[r2SCAN meta-GGA] monoclinic Ag7 Au1 Ge2 Sb1 (Cm, monoclinic): formation energy = 0.12 eV per atom
[GAM] B2 RhGa (Pm-3m) (remark: doubtful: it includes the strain energy of another functional's geometry): formation energy = -1.00 eV per atom [experiment: formation enthalpy -0.759 eV per atom (give or take 0.024, by direct synthesis calorimetry)]